crystal	space group	case	method	remark	result	experimental value
rhombohedral Au₅Sb	R32	(0001) biaxial strain, ε = +0.8%	GGA-PBEsol	-	lattice constant a 5.226 Å; crystal density 16.80 g/cm^3; ⟨dNN⟩ 2.870 Å; minimum first-shell distance around Sb 2.915 Å; longest Sb–neighbour distance in the first coordination sphere 3.018 Å; (0001) out-of-plane strain -1.045 %	-
orthorhombic ordered Hf₀.₇₅Zr₀.₂₅O₂	Amm2	+1.6% strain along [100], no Poisson relaxation	GGA-PBEsol	-	average electron effective mass 0.81 m0	-
GaAlN2	P3m1	-	rSCAN	-	calculated minimum direct band gap 3.318 eV	-
hexagonal ordered PtSb₀.₅As₀.₅	P6̄m2	(0001) biaxial strain, ε = +1%	r²SCAN	doubtful: the average over energy may be far from the value at the Fermi level itself, and can even change the other way	near-Fermi-level density of states (DOS, window half-width ≈ 0.2 eV) 0.435 states/eV per atom	-
orthorhombic Zr₃Sr₂BaO₉	Cmmm	-	WC	doubtful	hole effective mass (harmonic mean over directions) 1.214 m0	-
trigonal In₂AuSb₂	P3̄m1	-	GGA-PBE	-	crystal density 8.636 g/cm^3; ⟨dNN⟩ 3.159 Å; minimum first-shell distance around Au 2.855 Å; longest Au–neighbour distance in the first coordination sphere 2.860 Å	-
CdCO3	R-3c	on the lattice of MgCO3	GGA-PBE	-	hole effective mass (harmonic mean over directions) 1.445 m0	-
B2 AgMg	-	-	r²SCAN	-	near-Fermi-level density of states (DOS, window half-width ≈ 0.2 eV) 0.269 states/eV per atom; avg. Fermi velocity vF 13.27 10⁵ m/s	-
tetragonal Ti₂CaS₄	I4₁/amd	-	PET-OMat-S (machine-learned potential)	-	atomic volume 19.9 Å³ per atom	-
orthorhombic HgYCsSe₃	Cmcm	-	r²SCAN	-	lattice constant a 4.273 Å; length of lattice vector b 16.15 Å; c-axis lattice parameter 11.12 Å; crystal density 5.706 g/cm^3; ⟨dNN⟩ 2.855 Å; minimum first-shell distance around Hg 2.600 Å	a = 4.223, b = 15.839, c = 10.997 Å (153 K, diffraction, on the paper's own axes), density 5.954 g/cm³ (orthorhombic, calculated from X-ray cell)
Ga6PNAs3Sb	Cm	-1% biaxial strain in the (010) plane	MACE-MPA-0 (machine-learned potential)	-	energy relative to the unstrained structure 1.686 meV/atom; mean in-plane stress σ∥ (positive = tensile) -1.261 GPa	-
rhombohedral Al₂O₃	R3m	under uniaxial strain of -2.4% in the [0001] direction	GGA-PBEsol	without LO-TO splitting	ω_max(Γ) 839 cm-1	unstrained Al2O3 (corundum, R-3c): highest zone-centre phonon 751 cm⁻¹ (ceramic, Raman backscattering)
trigonal ordered W₀.₅Mo₀.₅Se₂	P3̄m1	(0001) biaxial strain, ε = +1.5%	PBE+D3(BJ)	-	calculated band gap Eg 0.74 eV	W0.5Mo0.5Se2 (monolayer, P63/mmc): optical gap 1.57 eV (monolayer, 300 K, photoluminescence)
orthorhombic ZrSiO₄	Pnc2	lattice parameters set to ZrTiO₄ values	WC	doubtful	hole effective mass (harmonic mean over directions) 2.371 m0	-
cubic Mn₄MgO₈	F4̄3m	-	MACE-MPA-0 (machine-learned potential)	-	lowest zone-centre optic mode frequency (negative when imaginary) -294.5 cm-1	-
tetragonal NiPdFe₂	P4/mmm	under biaxial strain of +3% in the (001) plane, other dimensions fixed	MACE-MPA-0 (machine-learned potential)	-	energy relative to the unstrained structure 21.59 meV/atom; mean in-plane stress σ∥ (positive = tensile) 8.700 GPa	-
trigonal Al₁₂CuAgIr₂	P3m1	external pressure of 20 GPa	rSCAN	-	near-Fermi-level density of states (DOS, window half-width ≈ 0.4 eV) 0.277 states/eV per atom	-
SbBP2	P-4m2	-	r²SCAN	-	near-Fermi-level density of states (DOS, window half-width ≈ 0.2 eV) 0.302 states/eV per atom	-
trigonal ordered In₀.₂₅Ga₀.₇₅As₀.₅Sb₀.₅	P3m1	under biaxial strain of +2.4% in the (0001) plane, other dimensions fixed	AM05	-	energy relative to the unstrained structure 12.19 meV/atom; mean in-plane stress σ∥ (positive = tensile) 2.712 GPa	-
Ge8SSe7	Cm	-1.5% uniaxial strain along [010]	rev-vdW-DF2	-	longest Se–neighbour distance in the first coordination sphere 2.609 Å; mean strain normal to the load axis 0.690 %	-
rhombohedral BeK₄P₂	R3̄m	-	PET-OMat-S (machine-learned potential)	-	atomic volume 32.7 Å³ per atom	volume 32.36 Å³/atom (diffraction)
beta-tridymite SiO₂	-	-	PET-OMAD-S (machine-learned potential)	-	lowest zone-centre optic mode frequency (negative when imaginary) -83.34 cm-1	-
triclinic NbLi₄KO₅	P1̄	-	HSE06@PBE	-	calculated band gap Eg 6.05 eV	-
HfO2	P42/nmc	-2% biaxial strain in the (001) plane	GGA-PBEsol	-	calculated band gap Eg 4.53 eV	unstrained HfO2 (monoclinic, P21/c): band gap 5.31 eV (powder, 300 K, diffuse reflectance)